CsKSnF6 [P3m1] was studied in GGA-PBEsol (remark: doubtful), where its hole conductivity effective mass (directional harmonic mean) equals 7.511 m0.
Within LDA, Sn2HfGeSi2N8 [Pm] (remark: doubtful) is found to have a hole conductivity effective mass (directional harmonic mean) of 1.344 m0.
SrHfO3 [R3m] was studied in LDA (VWN) (remark: doubtful), where its hole conductivity effective mass (directional harmonic mean) equals 1.276 m0.
GaAl2BN4 [P3m1] was studied in GGA-PBEsol, where its hole conductivity effective mass (directional harmonic mean) equals 0.662 m0.
cubic Si3N4 was studied in PBEsol+D3 (remark: doubtful), where its hole conductivity effective mass (directional harmonic mean) equals 0.740 m0.
A sheet of ScTeCl was studied in r²SCAN, where its hole conductivity effective mass (directional harmonic mean) equals 1.654 m0.
Ta2O5 [Cmmm] (-1.6% biaxial strain in the (001) plane) was studied in SCAN, where its hole conductivity effective mass (directional harmonic mean) equals 2.077 m0.
Within WC, ordered YSc0.5Ga0.5N2 [R-3m] is found to have a hole conductivity effective mass (directional harmonic mean) of 0.549 m0.
Within r²SCAN, Sb4S3Se3 [P2/m] (remark: doubtful: the gap is so narrow that the bands may be inverted) is found to have a hole conductivity effective mass (directional harmonic mean) of 0.247 m0.
ordered ZnGe0.5Si0.5N2 [Pc] (-1.5% uniaxial strain along [001], other dimensions held) was studied in GGA-PBE, where its hole conductivity effective mass (directional harmonic mean) equals 1.095 m0, its strain-induced change in total energy equals 2.557 meV atom⁻¹ and its longitudinal stress in uniaxial tension (+) or compression (−) equals -4.734 GPa.
Within GGA-PBE, SiO2 [P6222] (+1% uniaxial strain along [0001]) (remark: doubtful) is found to have a hole conductivity effective mass (directional harmonic mean) of 2.698 m0.
Cd5ZnS5Se [P2] (+3% uniaxial strain along [001]) was studied in r²SCAN, where its hole conductivity effective mass (directional harmonic mean) equals 0.343 m0, its strain-induced change in total energy equals 2.363 meV atom⁻¹ and its longitudinal stress in uniaxial tension (+) or compression (−) equals 1.131 GPa.
ordered LiTa0.5Nb0.5O3 [R3] (+0.75% shear strain between [11-20] and [0001]) was studied in LDA, where its hole conductivity effective mass (directional harmonic mean) equals 1.862 m0.
Within GLLB-SC, LiAgP2S6 [C2] (-1.5% biaxial strain in the (010) plane) (remark: doubtful) is found to have a hole conductivity effective mass (directional harmonic mean) of 1.002 m0.
Within r²SCAN, Ba2ZrPbO6 [I4/m] (+1.6% biaxial strain in the (001) plane, other dimensions held) (remark: doubtful) is found to have a hole conductivity effective mass (directional harmonic mean) of 1.480 m0.
Within rSCAN, cubic SrTiO3 (+1.5% uniaxial strain along [111]) is found to have a hole conductivity effective mass (directional harmonic mean) of 1.189 m0.
Within GGA-PBE, ordered In0.8Ga0.2P [R3m] is found to have a hole conductivity effective mass (directional harmonic mean) of 0.110 m0.
In experiments on unstrained CdGa2S4 (I-4), the hole mass is 0.59 m_e (single crystal, 10 K, analysis of measured exciton spectra). CdGa2S4 [Fd-3m] (+2.4% uniaxial strain along [001]) was studied in GGA-PBEsol (remark: doubtful), where its hole conductivity effective mass (directional harmonic mean) equals 0.671 m0.
Ga3B2N5 [I-4m2] (+1.5% shear strain between [001] and [110]) was studied in r²SCAN, where its hole conductivity effective mass (directional harmonic mean) equals 0.516 m0, its strain-induced change in total energy equals 1.189 meV atom⁻¹ and its shear component of the stress tensor equals 2.798 GPa.
Within r²SCAN+rVV10, Hf3ZrO8 [Pmm2] (remark: doubtful) is found to have a hole conductivity effective mass (directional harmonic mean) of 1.256 m0.
Ca2TiSiO6 [Fm-3m] (+4.5% biaxial strain in the (001) plane) was studied in GGA-PBEsol (remark: doubtful), where its hole conductivity effective mass (directional harmonic mean) equals 1.094 m0.
Within r²SCAN, SrAl2TiO6 [R32] (at 7.5 GPa) is found to have a hole conductivity effective mass (directional harmonic mean) of 1.293 m0.
Within GGA-PBE, Ba2SrTi3O9 [Cmmm] (-1.5% uniaxial strain along [001]) (remark: doubtful) is found to have a hole conductivity effective mass (directional harmonic mean) of 1.201 m0.
Within GGA-PBEsol, ZnSiN2 [P3m1] is found to have a hole conductivity effective mass (directional harmonic mean) of 0.617 m0.